DFT results

Crystal & Symmetry & System & measured & Functional & Remark & Result \\
\hline
ScAl$_2$InO$_6$ & R3, rhombohedral & - & - & MACE-MPA-0 (machine-learned potential) & - & C44 92.41 GPa; ν$_{VRH}$ 0.261; polycrystalline longitudinal sound velocity 7.734 km/s; v$_t$ (polycrystal) 4.401 km/s; Debye temperature derived from elastic moduli 669.4 K \\
infinite-layer CaFeO$_2$ & P4/mmm, tetragonal & - & - & revPBE & doubtful: it includes the strain energy of another functional's geometry & formation energy from the elements -1.9 eV/atom \\
Al4PAs3 & Amm2 & +5.4% shear strain between [001] and [010] & - & HSE06@PBE & - & calculated E$_g$^dir 1.848 eV \\
SiSn & Pmma, orthorhombic & - & - & PBEsol & - & frequency of the lowest Γ-point optical mode (negative values denote imaginary frequencies) 33.50 cm-1 \\
L12 Fe$_3$Ga & Pm$\bar{3}$m, cubic & spins alternating (111) planes & - & PBE & - & mass density 8.199 g/cm^3; average nearest-neighbor distance 2.523 angstrom \\
beta-CsPbI$_3$ & - & on the lattice of CsSnI3 & - & LAK & - & effective mass of electrons 0.20 mₑ \\
HfZrGe$_2$O$_8$ & I$\bar{4}$, tetragonal & +2.25% biaxial strain in the (100) plane & - & SevenNet-l3i5 (machine-learned potential) & - & strain energy E$_s$ 10.81 meV/atom; average in-plane normal stress (+ tensile, − compressive) 7.002 GPa \\
bcc Ta & - & - & bulk modulus 196 GPa (bcc, single crystal, 300 K, adiabatic) & PBEsol & - & B$_0$ 208 GPa \\
ScInN$_2$ & R$\bar{3}$m, rhombohedral & - & - & MACE-MPA-0 (machine-learned potential) & - & VRH shear modulus G 93.85 GPa; E$_{VRH}$ 235.1 GPa; C11 338.1 GPa; C12 111.2 GPa; C13 72.11 GPa; C33 257.1 GPa \\
Li$_2$MgNb$_2$O$_7$ & I4/mmm, tetragonal & - & - & PBE & - & formation energy from the elements -2.5 eV/atom \\
LuNbO$_4$ & P$\bar{4}$m2, tetragonal & - & - & SCAN & - & average volume per atom 11 Å³/atom \\
Cd$_5$Sn & R32, rhombohedral & - & - & PBE & without LO-TO splitting & highest Γ-point phonon frequency 119 cm-1 \\
WHf$_3$Se$_2$Te$_6$ & P3m1, trigonal & - & - & rev-vdW-DF2 & - & formation energy from the elements -0.6 eV/atom \\
B2 AuZn & Pm$\bar{3}$m, cubic & - & formation enthalpy -46.1 kJ/mol (298 K) & PET-MAD-S 1.6 (machine-learned potential) & - & formation energy from the elements -0.2 eV/atom \\
MgO & - & +4.5% biaxial strain in the (111) plane & unstrained MgO (rocksalt, Fm-3m): highest zone-centre phonon 396.5 cm⁻¹ (single crystal, 295 K, infrared reflectance) & PBEsol & without LO-TO splitting & highest Γ-point phonon frequency 324 cm-1 \\
Ag & Fm-3m & +2% uniaxial strain along [001] & - & EAM (force field) & - & strain energy E$_s$ 1.203 meV/atom; longitudinal stress in uniaxial tension (+) or compression (−) 1.165 GPa \\
triclinic Al₂GaInN₆Sc₂ & P1 & - & - & PET-OMat-S (machine-learned potential) & - & VRH shear modulus G 101.3 GPa; E$_{VRH}$ 257.0 GPa; maximum phonon frequency at Γ (simulation cell) 672.7 cm-1; energy relative to the C2 ordering with 71% unlike pairs -3.159 meV/atom \\
Sn$_2$GeSi & Pmm2, orthorhombic & - & - & PBE & - & formation energy from the elements 0.1 eV/atom \\
SnSi$_4$CGe$_4$ & Cm, monoclinic & +1.6% biaxial strain in the (001) plane & - & GFN1-xTB (tight binding) & - & density of states within about 0.2 eV of the Fermi energy 0.081 states/eV per atom \\
Ga$_2$B$_2$N$_3$As & Pmm2, orthorhombic & - & - & LDA & - & average volume per atom 13 Å³/atom \\
WMo & Cmme, orthorhombic & - & - & r²SCAN & - & B$_0$ 296 GPa \\
HfTi$_2$V$_2$N$_5$ & Immm, orthorhombic & - & - & PBEsol & - & longest N bond length in the first coordination shell 2.181 angstrom \\
TiNbO4 & Cmmm & on the lattice of TiVO4 & - & optB88-vdW & - & density of states within about 0.2 eV of the Fermi energy 0.500 states/eV per atom \\
KLaSn2O6 & Pmm2 & - & - & MACE-MPA-0 (machine-learned potential) & - & average volume per atom 14 Å³/atom \\
ZnSnO$_2$ & I4mm, tetragonal & - & - & LDA & - & formation energy from the elements -1.4 eV/atom \\
orthorhombic tridymite (SiO$_2$) & C222$_1$, orthorhombic & - & a = 5.034, b = 8.755, c = 8.212 Å (diffraction, on the paper's own axes), density 2.26 g/cm³ (α-tridymite) & PBE & - & length of lattice vector a 5.042 angstrom; lattice parameter b 8.898 angstrom; unit cell dimension c 8.397 angstrom; mass density 2.119 g/cm^3; average nearest-neighbor distance 1.620 angstrom; smallest first-neighbour distance of oxygen 1.616 angstrom \\
CdCoTi2O6 & Pmc21 & - & - & PBE+U & - & calculated lowest unoccupied minus highest occupied band energy on the Brillouin-zone sampling grid (can exceed the band gap, 0 if smaller than 0.1 eV) 2.19 eV \\
WMoS2Se2 & P3m1 & -0.75% biaxial strain in the (0001) plane & - & GFN1-xTB (tight binding) & - & directionally averaged hole effective mass (harmonic mean) 0.727 mₑ; strain energy E$_s$ 1.239 meV/atom; average in-plane normal stress (+ tensile, − compressive) -1.460 GPa \\
IrOS & Cmmm & - & - & vdW-DF-C09 & - & density of states within about 0.2 eV of the Fermi energy 0.565 states/eV per atom \\
CuAu-I ordered InGaAs$_2$ & - & - & - & MACE-MPA-0 (machine-learned potential) & - & VRH shear modulus G 24.59 GPa; E$_{VRH}$ 64.31 GPa; C11 93.85 GPa; C12 23.26 GPa; C13 47.07 GPa; C33 79.29 GPa \\
Ga$_2$Al$_3$As$_4$P & R3m, rhombohedral & - & - & PBE & - & formation energy from the elements -0.4 eV/atom \\
Ti$_6$MgAlC$_2$ & P4/mmm, tetragonal & - & - & MACE-MPA-0 (machine-learned potential) & - & VRH shear modulus G 77.26 GPa; E$_{VRH}$ 194.0 GPa; C11 239.1 GPa; C12 79.36 GPa; C13 78.51 GPa; C33 239.3 GPa \\